First-principles data

formula, space group, case, method, remark, calculated bandgap [eV], experiment
Cs2As3, Fmmm, -, PBE0, -, 1.65, -
ordered AlAs0.25P0.75, Pm-3m, -, DFT-r2SCAN, -, 0.00, -
VPd2Ag, P4/mmm, "(110) surface, 7.8 Å film", DFT-HSE06, -, 0.00, -
Cu2S3Si, Fdd2, "(010) slab, thickness t = 16.5 Å", DFT-HSE06, -, 2.02, bulk Cu2S3Si (Cc): band gap 2.56 eV (powder)
LaB4C4, P-6m2, -, HSE12, -, 0.00, -
Ca2GeMg2Si, Imma, -, evGW0@r²SCAN, doubtful, 0.65, -
In2O7Ti2, C2/m, "(110) slab, thickness t = 5.2 Å", WC, -, 2.82, -
Ca2Rh, Fm-3m, "(111) slab, thickness t = 7.9 Å", HSEsol, -, 0.00, -
MoRu2, P6_3/mmc, "(0001) slab, thickness t = 13.0 Å", rMS-RPBEl, -, 0.00, -
Nb2Pt, I4/mcm, "(101) surface, 10.0 Å film", DFT-HSE06, -, 0.00, "bulk Nb2Pt (P42/mnm): band gap 0 eV (a metal, no gap)"
Sr2MnReSi2, P-4m2, -, DFT-r2SCAN, -, 0.00, -
BeCdSe2, Pna21, -, SCAN, -, 2.32, -
ScSbO4, P21/c, "(001) surface, 10.5 Å film", HISS, -, 4.78, -
Hf3Ti2TaN6, C2/m, "(010) surface, 4.7 Å film", PBEsol+DMFT, -, 0.00, -
Cl5FTcTl2, I4mm, -, DFT-r2SCAN, -, 0.00, -
C6Co2NP5Sr6, Pm, -, GW (G₀W₀@PBEsol), -, 1.00, -